- Ba4Se3S (Pm-3m): PBE V/N 36 Å^3/atom
- Hg8S7Se (P3m1): Stillinger-Weber (force field) G$_{H}$ 23.43 GPa, isotropic Young's modulus in the Voigt–Reuss–Hill (VRH) scheme 62.87 GPa, elastic constant C$_{11}$ 99.33 GPa, elastic constant C$_{12}$ 52.18 GPa, elastic constant C$_{13}$ 47.18 GPa, elastic constant C$_{33}$ 103.9 GPa
- W2Mo2Se3Te5 (Pm), -0.75% biaxial strain in the (001) plane: optB88-vdW calculated E$_{g}$ 0.0 eV
- orthorhombic Hf$_{2}$SiGeTe$_{8}$ (Pmmm): PBEsol V/N 30 Å^3/atom
- rutile VO2 (P42/mnm): PBE ρ 4.563 g/cm³, average distance from each atom to its closest neighbor 1.931 angstrom, lattice parameter a 4.601 angstrom, lattice parameter c 2.851 angstrom, average distance from the V site to its 6 nearest neighbors 1.938 angstrom; vs measured: density = 4.65 g/cm³ (tetragonal, theoretical density), a = 4.53, c = 2.869 Å (rutile, high-temperature tetragonal phase)
- tetragonal TiNb$_{4}$Ru$_{5}$ (P4/mmm): PBEsol average DOS within approximately ±0.2 eV of the Fermi level 1.015 states/eV per atom
- tetragonal SbCoO$_{3}$ (P4mm), at 6 GPa: PBE average DOS within approximately ±0.2 eV of the Fermi level 0.373 states/eV per atom
- CdSnGe2O7 (C2), -2.4% biaxial strain in the (001) plane: PBE calculated E$_{g}$ 2.1 eV
- hexagonal Hf$_{3}$Cu$_{4}$Ga$_{2}$ (P$\bar{6}$2m): r²SCAN V/N 15 Å^3/atom
- Nd2Ti2O5Se (P4/mmm): SevenNet-l3i5 (machine-learned potential) bulk modulus B 131 GPa
- LaAlTa2S8 (Cm), -1% biaxial strain in the (001) plane: r²SCAN (remark: doubtful: it includes the strain energy of another functional's geometry) E$_{strain}$ 0.056 meV/atom
- h-BN, at 2 GPa: HSE06@PBE calculated minimum direct energy gap 4.604 eV; vs measured: BN (hexagonal (layered), P63/mmc): smallest direct gap = 6.42 eV (film, 300 K, photocurrent excitation spectroscopy)